DFT results

compound, space group, system, functional, volume [Å³/atom], measured
B2 RuAl, Pm-3m, -, PBE, 13.6, volume = 13.39 Å³/atom (diffraction)
δ-titanium nitride, -, -, PET-OMat-S (machine-learned potential), 9.6, volume = 9.51 Å³/atom (diffraction)
SrIn₂Se₄, Cccm, -, CHGNet 0.3.0 (machine-learned potential), 30.8, -
In₄PAs₃, Amm2, -, PBEsol, 27.5, -
CuAu-ordered Ga₂SbAs, -, (100)-plane biaxial strain: +1.6%, PET-OMat-S (machine-learned potential), 27.5, -
Sb₃Ga₂P₄As, R3m, -, PET-MAD-S 1.6 (machine-learned potential), 28.6, -
KYPt₂As₂, Pmm2, -, PET-MAD-S 1.6 (machine-learned potential), 21.9, -
Cd₂HgZn₂S₅, Cm, under uniaxial strain of +0.5% in the [010] direction, PBE, 23.7, -